Calculated properties

[mBEEF] ScAsRu2O6 in C2/m (remark: doubtful: it includes the strain energy of another functional's geometry): ΔH_f = -1.1 eV atom⁻¹
[GAM] Ti2AgAl3 in P63/mmc: volume per atom = 16 Å³ per atom
[GGA-PBEsol] VMoPd10 in C2/m: total magnetic moment per atom = 0.1 Bohr magnetons per atom
[rigid-ion Morse (force field)] alpha-quartz SiO2: energy difference ΔE with respect to the P41212 phase = -58.11 meV atom⁻¹
[GGA-PBEsol] ordered SnS0.375Se0.5Te0.125 in P4/mmm: ΔH_f = -0.4 eV atom⁻¹
[PET-OMat-S (machine-learned potential)] CsSnPBr6 in P312: volume per atom = 42 Å³ per atom
[r2SCAN+D3(BJ)] ordered Ga0.2Al0.8P0.4As0.6 in I-4m2: ΔH_f = -0.6 eV atom⁻¹
[OFR2] Sc3Au2Ga in P4/mmm: calculated band gap = 0.0 eV
[AM05+U+SOC] CaSc2FeS6 in R-3: D(E) averaged from about 0.2 eV below to about 0.2 eV above E_F = 0.657 states/eV per atom, largest local spin magnetic moment μ_spin = 3.875 μ_B, largest orbital moment magnitude on any atom = 0.038 μ_B
[TASK] PbMn2Cl6 in P-31m: largest local spin magnetic moment μ_spin = 4.630 μ_B
[HSE] Ti5Mo4Ir in P4/mmm: volume per atom = 15 Å³ per atom
[GGA-PBEsol] BaAuGa2 in Cmcm: volume per atom = 24 Å³ per atom
[r2SCAN0] 2H-MoTe2, [1-100], [0001] shear strain component = +6.75%: calculated direct gap E_g,dir = 2.209 eV [experiment: MoTe2 (P63/mmc): smallest direct gap 1.06 eV (roughly, as the A exciton's energy, at an unstated temperature, by spectroscopic ellipsometry, on exfoliated multilayer flakes)]
[r²SCAN] ordered Hf0.5ZrTi0.5N in Amm2: D(E) averaged from about 0.2 eV below to about 0.2 eV above E_F = 0.453 states/eV per atom
[HSE06+D3] C6H14N4O4S2 in P-1, at a pressure of 1 GPa: volume per atom = 9 Å³ per atom [experiment: C6H14N4O4S2 (P-1) at ambient pressure: volume 10.37 Å³/atom (100 K, diffraction)]
[GW (G0W0 from r2SCAN)] Rb4HfO4 in I-42m: calculated direct gap E_g,dir = 4.160 eV